DFT results

Cs₂P₂S₅O (Imm2) by HSE06 → average volume per atom 32 Å3/atom
Ta₂Pb (I4/mmm), -2.4% biaxial strain parallel to (110) by r²SCAN → average volume per atom 19 Å3/atom
CsBrF₂ (P6₃/mmc) by PBEsol → average volume per atom 31 Å3/atom
W₂MoC₂Si (Cm) by PBEsol → average volume per atom 12 Å3/atom
ScRhAu₂ (P4/mmm), under uniaxial strain of +3% in the [110] direction by AM05 → average volume per atom 16 Å3/atom
L10 FePt (P4/mmm), under uniaxial strain of +3% in the [100] direction by HSE06 → average volume per atom 14 Å3/atom; vs experimental value: unstrained FePt (P4/mmm): volume 13.80 Å³/atom (diffraction)
Pb₃SnSe₄ (Cmmm) by PBEsol → average volume per atom 28 Å3/atom
ordered Hg₀.₄Zn₀.₆S₀.₂Te₀.₈ (R3m) by r²SCAN → average volume per atom 29 Å3/atom
Cs₂KBr₃ (P3̄m1) by LDA → average volume per atom 39 Å3/atom
CaNi₃Al₂ (P6/mmm), pressurized to 2 GPa by LAK → average volume per atom 15 Å3/atom
ZrSc₂Pt₃Pd₃In₃ (Imm2), +2% biaxial strain parallel to (100) by r²SCAN+D3(BJ) → average volume per atom 18 Å3/atom
GeSi₅ (Imm2), pressurized to 6 GPa by r²SCAN → average volume per atom 19 Å3/atom